| compound | symmetry | case | method | remark | result | observed |
|---|---|---|---|---|---|---|
| Hg₂₇S₂₆Br | #216 | - | HSEsol | - | average volume per atom 25.4 Å³/atom | - |
| o-Ni₄B₃ | - | native boron interstitial (Bᵢ) | r2SCAN meta-GGA | - | volume occupied by a single inserted B atom 9.2 Å^3; change in total cell magnetisation on addition of one boron atom 0.00 μB | - |
| BaMg₃Ga₂ | #12 | interstitial boron atom (Bᵢ) | r2SCAN meta-GGA | - | interstitial boron binding energy -1.25 eV; volume occupied by a single inserted B atom 11.3 Å^3; change in total cell magnetisation on addition of one boron atom 0.00 μB | - |
| Rb₂CuTaSe₄ | #70 | neutral copper vacancy (V_Cu) | r2SCAN meta-GGA | - | vacancy-induced change in total magnetic moment 0.41 μB | - |
| AgBiTe | C2/m | - | r²SCAN+rVV10 | - | modulus of elasticity in shear 8 GPa; elastic modulus 22 GPa | - |
| (010) HfGaGe surface | #63 | slab: large | RPBE | - | Ead of O using RPBE -0.145 eV | - |
| TlDyS₂ | #166 | - | r²SCAN+rVV10 | 4f levels left out | calculated band-gap energy 1.72 eV | - |
| Ca16LaMo15O48 | P1 | - | r²SCAN+U | - | net spin moment 0.06 μB per atom | - |
| Sr₂Pt | #166 | - | optB86b-vdW | - | interlayer sliding barrier 2.88 meV/Å²; sliding energy barrier (higher value if there are two interlayer gaps) 2.88 meV/Å² | - |
| Pb₁₅ZnTe₁₆ | #229 | - | r²SCAN, harmonic | - | r2SCAN-calculated lowest optical vibrational frequency at Γ (minus sign for imaginary modes) -65 cm-1; max. phonon frequency at q = 0 (r2SCAN, without NAC) 108 cm-1; r2SCAN frequency of the softest cell-doubling mode (imaginary shown as negative) -65 cm-1; r2SCAN most negative phonon frequency (0 if no imaginary modes) -65 cm-1; phonon cutoff frequency from r2SCAN 119 cm-1 | - |
| In2Te | P-3m1 | - | r2SCAN meta-GGA | - | density 6.35 g/cm^3; energy above the lowest-energy combination of other phases 39 meV per atom; cohesive energy Ec 2.64 eV per atom; electronic DOS g(EF) 0.29 per eV per atom | In2Te (phase not stated): density = 6.47 g/cm³ |
| MgZr3N | Cmcm | neutral N vacancy | r2SCAN meta-GGA | - | vacancy-induced change in total magnetic moment 0.00 μB | - |
| BaPt₂O₆ | #162 | - | r²SCAN+rVV10 | - | E_form -1.18 eV per atom | - |
| Sr₂CuO₂Cl | #166 | - | r²SCAN+rVV10 | - | separation between the STH level and the top of the valence band 1.07 eV; EST (hole) 0.49 eV | - |
| CdAlSbTe | R3m | - | HSE06 hybrid DFT | - | calculated Eg (direct) 1.66 eV; calculated Eg (with SOC) 1.40 eV | - |
| (111) Zr₃InN surface | #221 | - | r2SCAN meta-GGA | - | WF 4.37 eV | - |
| Sr₂Mg(BO₃)₂ | #12 | - | DD-RSH-CAM with spin-orbit coupling | - | calculated band-gap energy 8.61 eV | optical gap = 7.21 eV (single crystal, UV cut-off edge in transmission) |
| Mg₇FeVMo₁₅O₅₆ | #1 | - | r²SCAN+U | the magnetic order is undecided | net spin moment 0.06 μB per atom | - |
| SrRh6B4 | P6/mmm | - | r2SCAN meta-GGA | - | calculated band-gap energy 0.00 eV | - |
| CoZn₄ | #87 | - | r²SCAN+rVV10 | - | average volume per atom 12.8 Å³/atom | - |
| Sr₅Nb₄O₁₅ | #165 | neutral oxygen vacancy (V_O) | r2SCAN meta-GGA | - | vacancy-induced change in total magnetic moment 0.17 μB | - |
| Zn₁₆Si₇CO₃₂ | #8 | - | r²SCANh | - | calculated band-gap energy 4.33 eV | - |
| YGa₃N₄ | #8 | - | r2SCAN meta-GGA | - | average volume per atom 13.0 Å³/atom | - |
| La3Ru8B6 | Fmmm | - | r2SCAN meta-GGA | - | bulk elastic modulus 198 GPa | - |
| CsAgPSe₃ | #14 | - | DD-r²SCANH with spin-orbit coupling | - | excess of the smallest direct bandgap over the fundamental bandgap at the DD-r2SCANH level 0.24 eV | - |
| Ag₈Cd₄FeSn₃Se₁₂S₄ | #8 | - | r²SCAN+rVV10 | - | bulk elastic modulus 55 GPa | - |
| (0001) HoPd₂Al₃ surface | #191 | slab: large | BEEF-vdW, on RPBE's structures | - | CO adsorption energy (BEEF-vdW) -1.13 eV | - |
| C15 CaPt2 | Fd-3m | (111) surface | r²SCAN+rVV10 | - | WF 3.13 eV | - |
| (101̄4) CdInAsS surface | #160 | - | r2SCAN meta-GGA | - | surface formation energy 0.68 J/m² | - |
| anti-Ruddlesden-Popper Ba₄Bi₂O | - | - | r²SCAN+rVV10 | - | modulus of elasticity in shear 22 GPa; elastic modulus 55 GPa | - |
| Bi₂Zr₄O₁₁ | #15 | - | r2SCAN meta-GGA | - | E_form -2.95 eV per atom | - |
| RbLi₆TaO₆ | #166 | - | r²SCAN+rVV10 | - | modulus of elasticity in shear 64 GPa; elastic modulus 161 GPa | - |